First-principles data

NbFeBa<sub>2</sub>O<sub>6</sub> (Amm2), neutral O vacancy (VO) (next to 1 Nb), 30-site supercell
functional: r2SCAN+rVV10
remark: not the ground state
average DOS within approximately ±0.4 eV of the Fermi level: 0.182 states/eV per atom
spin polarization near E<sub>F</sub>: -55.53 %
M<sub>tot</sub> per cell: 11.91 Bohr magnetons
maximum local spin moment: 3.587 Bohr magnetons

rutile (TiO<sub>2</sub>)
functional: PBE
mean clamped-ion dielectric constant: 7.924
long-wavelength refractive index n<sub>∞</sub> averaged over polarisation directions: 2.815
experimental value: electronic permittivity 7.37 (rutile, weighted mean over directions), refractive index 2.903 (rutile, at 589 nm, higher of two principal indices)

(010) CuCa<sub>2</sub> surface (Pnma), 8.3 Å thick film
functional: PET-OMat-S (machine-learned potential)
surface formation energy: 0.58 J/m2

AgRbCsSbCl<sub>6</sub> (F-43m)
functional: PBEsol
m<sub>h</sub>* (harmonic average over directions): 0.359 mₑ
G<sub>H</sub>: 10.28 GPa
Young's modulus (Voigt–Reuss–Hill average): 27.77 GPa
ω<sub>max</sub>(Γ) of the simulation cell: 273.2 cm-1
Poisson's ratio (Voigt–Reuss–Hill average): 0.351
speed of sound (longitudinal, polycrystalline): 3.453 km/s

(100) NiIrGe<sub>2</sub> surface (Pmn2<sub>1</sub>), 3.6 Å thick film
functional: PBE
mean distance to the closest neighbouring atom: 2.415 Å
slab thickness between the outermost nuclei: 2.576 Å
min. internuclear distance: 2.415 Å

NbYO<sub>4</sub> (P2<sub>1</sub>)
functional: PBE
formation energy from the elements: -3.10 eV/atom

SiC (Amm2), V substituting for Si (next to 4 C), under +3% of biaxial strain in the (001) plane (on the ordered crystal's own axes), 1 in 16
functional: PBEsol
lattice constant a: 3.180 Å
unit-cell edge length b: 6.475 Å
length of lattice vector c: 8.804 Å
⟨d<sub>NN</sub>⟩ (dopant site, 4-fold coordination): 2.046 Å
volumetric strain based on volume per atom: -0.009 %

ordered AlSe<sub>0.5</sub>S<sub>0.5</sub>, 2D sheet
functional: PBE
calculated energy gap: 1.78 eV

(010) ordered Ta<sub>0.5</sub>Nb<sub>0.5</sub>N surface (Pmm2), 7.3 Å thick film
functional: r²SCAN
WF: 4.36 eV

ordered Cd<sub>0.5</sub>Hg<sub>0.5</sub>S<sub>0.5</sub>Te<sub>0.5</sub> (R3m)
functional: MACE-MPA-0 (machine-learned potential)
lowest optical phonon frequency at Γ (imaginary shown as negative): 22.96 cm-1

HfSSe (P2/m), sheet, 2 layers
functional: HSE06@PBE
VBM depth below vacuum: 6.19 eV

ReMoS<sub>3</sub>Te (P3m1), substitutional Se impurity at the Te site (SeTe), 1 out of 4
functional: PBE+D3(BJ)
average DOS within approximately ±0.4 eV of the Fermi level: 0.249 states/eV per atom

Cd2SSe (P3m1), neutral Cd vacancy (next to 1 S and 3 Se), 36-atom cell
functional: r²SCAN
average displacement of first-nearest-neighbor atoms away from the defect site: -0.197 Å
max. displacement of host atoms: 0.229 Å

InGa5Sc2N8 (P-42m), Zn substituting for Sc (site 1 of 2), 1 in 4
functional: PBEsol
lattice constant a: 4.586 Å
length of lattice vector c: 9.417 Å
⟨d<sub>NN</sub>⟩ (dopant site, 4-fold coordination): 2.021 Å
volumetric strain based on volume per atom: -1.183 %

(11-20) PdTeSe surface (P3m1), 3.9 Å thick film
functional: PBEsol
conduction band minimum below the vacuum level: 4.12 eV

(0001) Ag<sub>3</sub>Au surface (P6<sub>3</sub>/mmc), 9.4 Å thick film
functional: RPBE
calculated energy gap: 0.00 eV

(11-20) InGaSbBi surface (R3m), 9.1 Å thick film
functional: WC
remark: doubtful: it includes the strain energy of another functional's geometry
surface formation energy: 0.36 J/m2

Mg8ZnCdO10 (R-3m)
functional: PBE
formation energy from the elements: -2.39 eV/atom

(010) beta-NaFeO2-type MgSiN<sub>2</sub> surface, 16.2 Å thick film
functional: PET-OMat-S (machine-learned potential)
surface formation energy: 1.95 J/m2

(11-20) AlZn surface (R-3m), 8.6 Å thick film
functional: PBE+D3
calculated energy gap: 0.00 eV

NbN, (10-10)-oriented film, ≈8-Å-thick layer
functional: LDA
WF: 3.92 eV

ScGaY2N4 (Pm)
functional: PBEsol
electron effective mass: 0.40 mₑ

(001) ordered Zr<sub>0.5</sub>Ti<sub>0.5</sub>O<sub>2</sub> surface (I4<sub>1</sub>/a), 10.4 Å thick film
functional: PBE
remark: doubtful: it includes the strain energy of another functional's geometry
surface formation energy: 0.75 J/m2

(010) FeCo surface (Cmmm), 8.1 Å thick film
functional: PBE
average DOS within approximately ±0.2 eV of the Fermi level: 0.961 states/eV per atom
spin polarization near E<sub>F</sub>: -69.66 %
maximum local spin moment: 2.854 Bohr magnetons

Ga<sub>2</sub>MgO<sub>4</sub> (I4<sub>1</sub>/amd), substitutional Cu impurity at the Mg site (CuMg), 1 out of 4
functional: PBEsol
remark: doubtful: it includes the strain energy of another functional's geometry
substitution energy E<sub>sub</sub>: 5.21 eV

TaWSi4 (C2/m), neutral W vacancy, 36-atom cell, from the pure elements
functional: r²SCAN
remark: doubtful: it includes the strain energy of another functional's geometry
formation energy: 4.10 eV

ordered Sn<sub>0.5</sub>Ge<sub>0.5</sub>O<sub>2</sub> (Pnc2), neutral Ge antisite on the Sn site (GeSn), 24-atom simulation cell, with respect to the elemental phases
functional: PBE
formation energy: 0.00 eV

(010) NiPtSi<sub>2</sub> surface (Pmn2<sub>1</sub>), 16.2 Å thick film
functional: LDA
calculated energy gap: 0.00 eV

BeSiP<sub>2</sub> (R3m), substitutional B impurity at the Si site (BSi), x_B = 14.3%
functional: PBE+D3(BJ)
calculated largest eigenvalue gap in the neighborhood of the Fermi level: 0.210 eV
calculated energy of the lowest unoccupied state relative to the highest occupied state: 0.000 eV

NbTa<sub>2</sub>Ti<sub>3</sub>C<sub>6</sub> (C2/m)
functional: PET-OMat-S (machine-learned potential)
mean atomic volume: 10.8 Å³/atom

GaInO<sub>3</sub> (R3c)
functional: HSE06@PBE
calculated largest eigenvalue gap in the neighborhood of the Fermi level: 2.949 eV
calculated energy of the lowest unoccupied state relative to the highest occupied state: 2.949 eV
experimental value: GaInO3 (β-Ga2O3 type, C2/m): band gap 3.3 eV (approximate)

Ag<sub>3</sub>Mg (I4/mmm)
functional: EAM (force field)
mean atomic volume: 18.2 Å³/atom
experimental value: Ag3Mg (Pm-3m): volume 17.34 Å³/atom (diffraction)